Computed values

* Sb$_4$Te$_3$ (P$\bar{3}$m1): HSE06 (remark: without spin-orbit coupling) computed band-gap energy 0.00 eV
* Zn$_2$Pt$_2$SnO$_8$ (P4$_3$2$_1$2): HSE06 computed band-gap energy 3.07 eV
* WB$_6$O$_{12}$ (R$\bar{3}$): r2SCAN computed band-gap energy 3.86 eV
* K2Al4SnTe8 (P4): HSE06 computed band-gap energy 2.18 eV
* double perovskite Sr$_2$CdTeO$_6$: an optimally tuned hybrid with spin-orbit coupling computed band-gap energy 4.36 eV; vs experimental value: band gap = 3.8 eV (powder, diffuse reflectance)
* NaCoPtO4 (Pmmn): HSE06 computed band-gap energy 3.53 eV
* KAgTa2Si4O14 (Pc): HSE06 computed band-gap energy 5.47 eV
* (NF$_3$)(CF$_4$) (Cm): HSE06 computed band-gap energy 9.42 eV
* TcAlSi (P4/nmm): r2SCAN computed band-gap energy 0.74 eV
* LiBi$_2$ (I4/mmm): optB86b-vdW computed band-gap energy 0.00 eV
* SnGeSe2 (R3m): HSE06 computed band-gap energy 0.52 eV
* Mg$_6$Zn$_2$NiO$_9$ (P$\bar{3}$m1): HSE06 computed band-gap energy 4.01 eV
* TlCuCdTe$_2$ (Pnma): HSE06 computed band-gap energy 1.25 eV
* Be$_4$GeTe$_5$ (P3m1): HSE06 computed band-gap energy 1.58 eV
* Rb$_2$CuVO$_4$ (Pmn2$_1$): HSE06 computed band-gap energy 4.46 eV
* HgNb$_2$O$_6$ (Pbcn): HSE06 computed band-gap energy 3.98 eV